Within PET-OMat-S (machine-learned potential), PbCdKCs in Ama2 is found to have a mean atomic volume of 45.6 Å³/atom.

Within PET-OMat-S (machine-learned potential), ordered Mg0.25Hg0.5Zn0.25Te in R3m is found to have a mean atomic volume of 34.4 Å³/atom.

Within r2SCAN, Hf3Zr3Ru4Ir2 in P4/mmm is found to have a mean atomic volume of 17.2 Å³/atom.

wurtz-stannite Ag2HgGeS4 in Pmn21 was studied in MACE-MPA-0+D3(BJ) (machine-learned potential), where its mean atomic volume equals 22.9 Å³/atom.

AlTa2C MAX phase was studied in optB88-vdW, where its mean atomic volume equals 14.4 Å³/atom.

Within PBEsol, Zn2MgTe3 in Imm2 is found to have a mean atomic volume of 29.7 Å³/atom.

Within r2SCAN, Ge2Si11C in Imm2 (+0.8% biaxial strain in the (100) plane) is found to have a mean atomic volume of 19.0 Å³/atom.

Within r2SCAN, ordered CdS0.2Te0.8 in Imm2 is found to have a mean atomic volume of 33.0 Å³/atom.

Within HSE06, Al2CuCo in Cmme is found to have a mean atomic volume of 12.1 Å³/atom.

Ta2ScLuO8 in P2 ((100) biaxial strain, ε = -0.75%) was studied in MACE-MPA-0 (machine-learned potential), where its mean atomic volume equals 12.2 Å³/atom.

Within PBEsol, ZrGe2 in P6222 is found to have a mean atomic volume of 17.6 Å³/atom. When ZrGe2 (Cmcm) is measured, the volume is 17.78 Å³/atom (diffraction).

MnRb2F6 in P6_3mc (magnetic ordering: ferromagnetic) was studied in r2SCAN, where its mean atomic volume equals 16.0 Å³/atom. As measured, MnRb2F6 (P63mc) has a volume of 15.67 Å³/atom (diffraction).